Computed values

1. HfMnAl (Imma), double counting: fixed, bands: pbesol, kelvin: 600: PBEsol+DMFT at 600 K with a fixed double counting, paramagnetic computed paramagnetic-phase band gap from dynamical mean-field theory 0.0 eV, mass renormalisation factor within DMFT 2.99, γ_DMFT per f.u. 26.1 mJ/(mol K²), maximum persistent local magnetic moment along one axis in the paramagnetic state (DMFT) 1.92 μB, largest single-axis instantaneous local moment from dynamical mean-field theory 2.70 μB
2. Hf2Zn (I4/mmm), (110) surface: DFT-r2SCAN E_surf 2.02 J m-2
3. Na₁₃Pb₂ (P-1), (011) slab: DFT-r2SCAN E_surf 0.25 J m-2
4. MnGa₂ (P4/mmm): DFT-r2SCAN max. atomic moment 3.46 μB, magnetisation μ_0M 0.00 T, abs(P(E_F)) 0.00 %, energy gain of the FM state over the most stable alternative spin configuration -6 meV per magnetic atom
5. CdMnTe₂ (R3m): r2SCANh computed energy band gap 2.31 eV; vs measured: CdMnTe2 (alloy, F-43m): band gap 2.1 eV (293 K, optical absorption edge)
6. YHfNi (Cmcm): DFT-r2SCAN bulk modulus B 81 GPa
7. CePt₃Si (P4mm): DFT-r2SCAN formation energy -1.15 eV per atom
8. arsenopyrite FeAsS: DFT-r2SCAN net magnetic moment μ 0.00 μB per atom
9. C15 ZrW₂: DFT-r2SCAN cell volume per atom 18.5 Å^3/atom; vs measured: volume 18.36 Å³/atom (diffraction)
10. NdFe12B6 (R-3m): DFT-r2SCAN (remark: 4f moments left out) net magnetic moment μ 1.36 μB per atom; vs measured: saturation moment per atom 1.04 μB (SrNi12B6 type, metastable hexagonal phase)
11. TaCo₂Ni (R-3m): DFT-r2SCAN cell volume per atom 11.8 Å^3/atom
12. Sr₂Rh₅B₄ (Fmmm): DFT-r2SCAN modulus of rigidity (G) 87 GPa, elastic modulus 221 GPa
13. Zr5Sb4 (P63/mcm), (10-10) surface: DFT-r2SCAN E_surf 0.97 J m-2
14. Ca2Al2O5 (Ima2), (110) surface: DFT-r2SCAN E_surf 1.53 J m-2
15. V₃GaC₂ (P6₃/mmc): DFT-PBEsol D_calc 6.42 g cm⁻³, E_hull (compound itself excluded from the hull) -1 meV per atom, density of states at the Fermi energy 0.55 per eV per atom
16. SrSiN2 (P21/c): diffusion Monte Carlo on cohesion (with LDA's fixed nodes, against r2SCAN) change in cohesive energy on going from DFT to diffusion QMC 0.00 eV per atom